| Compound | Space group | Case | Method | Remark | Result | experiment |
|---|---|---|---|---|---|---|
| cubic TaTiLaNaO6 | F-43m | - | PBEsol | - | cell volume per atom 12.1 Å3/atom | - |
| monoclinic GeZr2O6 | C2 | - | PBE | - | θ_D from elastic constants 220.2 K | - |
| α-VSr2O4 | I4/mmm | - | HSE06 | doubtful: the cells may be in different spin or electronic states, so their differences needn't come from the stated change | largest atomic spin magnetic moment 1.038 Bohr magnetons | - |
| cubic cadmium pyrotantalate (Cd2Ta2O7) | Fd-3m | under biaxial strain of +1.5% in the (001) plane | SCAN | - | calculated VBM–CBM gap 2.43 eV | unstrained Cd2Ta2O7 (Fd-3m): band gap 3.35 eV |
| tetragonal NbRuBa2O6 | P4/mmm | - | vdW-DF2 | - | net spin moment 0.11 μ_B/atom | - |
| triclinic Ga3In2AsN4 | P1 | [001] axis strained uniaxially by +1.6% | r2SCAN | - | harmonic average of the effective mass of holes over crystal directions 0.202 m_0 | - |
| tetragonal WZrK2O6 | P4/mmm | 6 GPa | r2SCAN | - | relative volume change -3.269 % | - |
| PbCl2 | P63mc | - | LDA | doubtful: it relaxed to a cell whose proportions differ from the given one's by over 8%; without LO-TO splitting | highest Γ-point phonon frequency 193 cm-1 | - |
| HfSeO | - | freestanding sheet | r2SCAN | doubtful | CBM depth below vacuum 2.29 eV | - |
| rhombohedral Ga5P3As2 | R3m | - | MACE-MPA-0 (machine-learned potential) | - | cell volume per atom 21.9 Å3/atom | - |
| Hf2ZrSnS8 | I-42m | - | SevenNet-0+D3(BJ) (machine-learned potential) | without LO-TO splitting | highest Γ-point phonon frequency 349 cm-1 | - |
| tetragonal SnAl2BaO6 | I-42m | - | SevenNet-0 (machine-learned potential) | - | cell volume per atom 11.4 Å3/atom | - |
| orthorhombic B4PAs2Sb | Pmm2 | - | PBE+D4 | - | calculated E_g^dir 0.830 eV | - |
| tetragonal HfSrSb2Te2 | P4mm | - | PBEsol | - | lattice parameter a 4.225 angstrom; unit-cell parameter c 9.279 angstrom; calculated density 7.668 g cm⁻³; nearest-neighbor distance averaged over all atoms 3.044 angstrom | - |
| rhombohedral Al3Ga4Sb7 | R3m | - | LDA | - | harmonic average of the effective mass of holes over crystal directions 0.083 m_0 | - |
| Ta2TiVC4 | Pmmm | - | PET-OMat-S (machine-learned potential) | - | formation energy from the elements -0.67 eV per atom | - |
| C14 Laves phase Fe2Ti | P6_3/mmc | under biaxial strain of -1.5% in the (0001) plane | PBEsol | - | electronic DOS in a window of about ±0.4 eV centered on the Fermi energy 1.272 states/eV per atom; spin polarization P close to the Fermi level -6.65 %; largest atomic spin magnetic moment 0.872 Bohr magnetons; E_strain 6.980 meV atom⁻¹; avg. in-plane stress (+ = tension) -6.173 GPa | Fe2Ti (P63/mmc): ordered moment 1.4 μB (for Fe, the largest, on the 6h site, at 4 K) |
| orthorhombic PZT 50/50 (Pb2ZrTiO6) | Amm2 | - | PBE | doubtful | electron band mass 0.93 m_0 | - |
| Si3GeSSe7 | - | freestanding sheet | PBE | - | calculated VBM–CBM gap 0.00 eV | - |
| rhombohedral AlCu2Ni | R-3m | - | PBEsol | - | lattice parameter a 2.608 angstrom; unit-cell parameter c 24.34 angstrom; calculated density 7.392 g cm⁻³; nearest-neighbor distance averaged over all atoms 2.506 angstrom; minimum first-shell distance around Cu 2.486 angstrom; longest Cu bond length in the first coordination shell 2.608 angstrom | - |
| vacancy-ordered double perovskite Rb2TeCl6 | Fm-3m | - | PBE | - | average high-frequency dielectric constant 3.094; long-wavelength refractive index n_∞ averaged over polarisation directions 1.759; signed birefringence (n_ε − n_ω) 0.000; frequency of the lowest Γ-point optical mode (negative values denote imaginary frequencies) -27.53 cm-1 | refractive index 1.867 (powder, at 589 nm, grain immersion in white light) |
| rhombohedral PtRu | R-3m | - | LDA | without LO-TO splitting | highest Γ-point phonon frequency 225 cm-1 | - |
| OsFeNi6 | C2/m | +1.5% biaxial strain in the (001) plane | PBE | - | longest Os bond length in the first coordination shell 2.573 angstrom; (001) out-of-plane strain -1.431 % | - |
| high-temperature clinoenstatite (MgSiO3) | C2/c | - | rigid-ion Morse (force field) | - | cell volume per atom 11.0 Å3/atom | MgSiO3 (Pbca): volume 10.43 Å³/atom (diffraction) |